{"compound": "Ti5SiAs2", "space_group": "#63", "method": "DFT-r2SCAN", "volume [A^3/atom]": 15.6}
{"compound": "PbCdIn2Te4", "space_group": "#5", "method": "r2SCAN+rVV10", "volume [A^3/atom]": 31.8}
{"compound": "TlFeCrF6", "space_group": "I-4m2", "method": "PBE+U", "volume [A^3/atom]": 15.2}
{"compound": "Ba3P2Se8", "space_group": "#164", "method": "r2SCAN+rVV10", "volume [A^3/atom]": 29.0}
{"compound": "Cs2TiS4", "space_group": "#63", "method": "r2SCAN+rVV10", "volume [A^3/atom]": 28.7}
{"compound": "Co3O4", "space_group": "Imma", "method": "DFT-r2SCAN", "volume [A^3/atom]": 9.3, "lab value": "Co3O4 (Fd-3m): volume 9.43 Å³/atom (301 K, diffraction)"}
{"compound": "HfOsP", "space_group": "#62", "method": "DFT (LDA)", "volume [A^3/atom]": 14.6}
{"compound": "ScNiPtGa4", "space_group": "#123", "method": "DFT-r2SCAN", "volume [A^3/atom]": 15.5}